We ran PET-OMat-S (machine-learned potential) on RhAl2 in Fm-3m (keeping the PtAl2 lattice) (remark: without LO-TO splitting) and found that its highest Γ-point phonon frequency is 270 cm-1.
We ran MS2 on a sheet of MoSe2 (remark: without LO-TO splitting) and found that its highest Γ-point phonon frequency is 361 cm-1.
When TiSi in Cmmm (-0.5% biaxial strain parallel to (010)) is calculated with optB86b-vdW (remark: without LO-TO splitting), the highest Γ-point phonon frequency is 363 cm-1.
We ran BLYP on Zr3Te2S in R32 (remark: without LO-TO splitting) and found that its highest Γ-point phonon frequency is 228 cm-1.
We ran DFT (PBEsol) on zinc-blende HgSe in F-43m (at 0.5 GPa) (remark: without LO-TO splitting) and found that its highest Γ-point phonon frequency is 127 cm-1. In experiments on HgSe (F-43m) at ambient pressure, the highest zone-centre phonon is 133 cm⁻¹ (90 K, Raman scattering).
When CuAu-ordered InGaSb2 in P-4m2 (+2% strain applied along the [110] axis) is calculated with AM05 (remark: without LO-TO splitting), the highest Γ-point phonon frequency is 199 cm-1.
When Ba2ZrSnO6 in Fm-3m (at 5 gigapascals) is calculated with DFT (PBE) (remark: without LO-TO splitting), the highest Γ-point phonon frequency is 780 cm-1.
When PbZnSSe in R3m is calculated with DFT (PBEsol) (remark: without LO-TO splitting), the highest Γ-point phonon frequency is 296 cm-1.